[PBE] ordered Ge₀.₄Si₀.₆ in Cm, monoclinic, external pressure of 3 GPa: longest distance from Si to its first shell of neighbours = 2.411 Å, change in volume = -3.504 %
[PBE] α-dicobalt silicide, ferromagnetic order: lattice constant a = 4.879 Å, lattice constant b = 3.712 Å, lattice constant c = 7.035 Å, density = 7.609 g/cm³, mean distance to the nearest neighbour = 2.304 Å [experiment: Co2Si (Pnma): a = 4.906, b = 3.729, c = 7.09 Å (powder, Guinier X-ray diffraction, on the paper's own axes), density = 7.28 g/cm³ (273 K)]